compound & symmetry & system & theory & remark & result & expt. \\
\hline
Ta2Cr2AlC3 & P6_3/mmc, No. 194 & (0001)-plane biaxial strain: -1% & DFT (PBEsol) & - & average volume per atom 11 Å^3/atom & - \\
NiVO4 & Imma & -2.4% biaxial strain in the (001) plane & DFT (PBEsol) & - & density of states within about 0.4 eV of the Fermi energy 0.423 states/eV per atom; spin polarisation near the Fermi level 6.95 %; largest on-site spin moment 0.219 μ_B & - \\
CrRh2Pb & I4/mmm, No. 139 & (001)-plane biaxial strain: +2% & revTPSS & - & 589 nm reflectivity 64.72 %; refractive index n (λ = 589 nm) 3.539; extinction coefficient k at 589 nm 4.418; refractive index n (λ = 193 nm) 1.665; extinction coefficient k at 193 nm 1.966 & - \\
PtAgF4 & C2/m, No. 12 & - & PBEsol+SOC & - & density of states within about 0.2 eV of the Fermi energy 0.806 states/eV per atom & - \\
orthorhombic Ti3Sn & - & - & r2SCAN meta-GGA & - & unit-cell parameter a 5.734 angstrom; b 10.50 angstrom; cell parameter along the c axis 4.738 angstrom; crystallographic density D_x 6.107 g/cc; mean NN distance 2.819 angstrom & a = 5.87, b = 10.37, c = 4.76 Å (93 K, powder X-ray diffraction, on the paper's own axes); Ti3Sn (P63/mmc): density = 6 g/cm³ \\
Mg2In2O5 & P63/mmc & - & mTASK & - & calculated band gap E_g 3.2 eV & - \\
TaCo5 & P-62m, No. 189 & - & r2SCAN meta-GGA & - & formation energy per atom 0.0 eV atom⁻¹ & - \\
Cr2NbVO8 & Pmmm, No. 47 & - & DFT-LDA & - & average volume per atom 10 Å^3/atom & - \\
LiSr2AgP2 & P-6m2, No. 187 & - & SOGGA11 & doubtful & mean electronic dielectric constant ε_∞ 10.05; direction-averaged n(0) 3.171 & - \\
BaRu2Ga5 & Immm, No. 71 & (001)-plane biaxial strain: +1% & r2SCAN meta-GGA & - & unit-cell parameter a 4.337 angstrom; b 7.189 angstrom; cell parameter along the c axis 10.92 angstrom; crystallographic density D_x 6.710 g/cc; mean NN distance 2.580 angstrom; smallest first-neighbour distance of gallium 2.355 angstrom & - \\
PbMgSn2S4 & Cmmm & - & MACE-MPA-0 (machine-learned potential) & without LO-TO splitting & ω_max(Γ) 260 cm^-1 & - \\
HfSTe & R-3m, No. 166 & at 2 GPa & r2SCAN+rVV10 & - & volume change -5.506 % & - \\
ordered LaCd0.5Zn0.5PO & P-4m2, No. 115 & - & sX-LDA & - & calculated lowest direct bandgap 1.534 eV & - \\
TaMoNiAl & F-43m, No. 216 & -0.75% uniaxial strain parallel to [001] & r2SCAN meta-GGA & - & crystallographic density D_x 10.28 g/cc; mean NN distance 2.670 angstrom; smallest first-neighbour distance of molybdenum 2.670 angstrom; distance from Mo to its farthest first-shell neighbor 2.670 angstrom; average lateral strain 0.238 % & - \\
delafossite AgScO2 & R-3m, No. 166 & - & PBEsol+U & - & bulk modulus K 138 GPa & - \\
MnPb4 & Fmmm & -1% biaxial strain in the (001) plane & r2SCAN meta-GGA & not the ground state; doubtful: the average over energy may be far from the value at the Fermi level itself, and can even change the other way & density of states within about 0.4 eV of the Fermi energy 0.574 states/eV per atom & - \\
LiCa2AgCl6 & R3, No. 146 & at 1 GPa & HSEsol & - & calculated band gap E_g 5.2 eV & - \\
Fe3Co4Pd3 & P3m1, No. 156 & - & MACE-MPA-0 (machine-learned potential) & - & bulk modulus K 162 GPa & - \\
ordered Sc0.25In0.75N & Pm-3m, No. 221 & - & HSE06 hybrid DFT & - & calculated band gap E_g 1.1 eV & - \\
CsAs4N3O6 & P6/mmm, No. 191 & - & SOGGA & - & extinction coefficient k at 193 nm 1.321; direction-averaged n(0) 1.882; refractive index difference n_e − n_o -0.135 & - \\
Ni2AuAgSn4 & P2/m, No. 10 & - & DFT-LDA & - & formation energy per atom -0.2 eV atom⁻¹ & - \\
RuIr3Co4 & C2/m & spins parallel & DFT-LDA & - & total magnetic moment per atom 0.5 μB per atom & - \\
In2SnP & P6_3/mmc, No. 194 & - & HSE06 hybrid DFT & - & average volume per atom 24 Å^3/atom & - \\
Ca8Te3SeH8 & C2/m, No. 12 & - & mBEEF & doubtful: it includes the strain energy of another functional's geometry & formation energy per atom -1.1 eV atom⁻¹ & - \\
ZrNiSi3 & P2/m, No. 10 & - & DFT (PBEsol) & - & calculated band gap E_g 0.0 eV & - \\
WTaCo3Ir & R3m & - & r2SCAN meta-GGA & - & formation energy per atom 0.0 eV atom⁻¹ & - \\
Zr2Nb2C3 & C2/m, No. 12 & - & r2SCAN meta-GGA & - & average volume per atom 14 Å^3/atom & - \\
HfZrCo2Zn2 & Amm2 & - & PET-OMat-S (machine-learned potential) & without LO-TO splitting & ω_max(Γ) 248 cm^-1 & - \\
Ba2LuWO6 & P4/mmm & - & DFT (PBEsol) & - & calculated band gap E_g 0.0 eV & - \\
SrSiV2O8 & P-3m1, No. 164 & - & HSEsol & doubtful: the cell's symmetry or starting geometry may have kept it from a lower structure & calculated band gap E_g 4.4 eV & - \\
Ba6SbP5 & P31m, No. 157 & - & PET-OMat-S (machine-learned potential) & - & formation energy per atom -1.0 eV atom⁻¹ & - \\
UO2Cl2 & R-3m & - & SevenNet-l3i5+D3(BJ) (machine-learned potential) & - & Hill shear modulus 16.85 GPa; Hill-averaged Young's modulus 43.97 GPa; c11 100.7 GPa; c12 45.46 GPa; c13 15.30 GPa; c33 37.90 GPa & - \\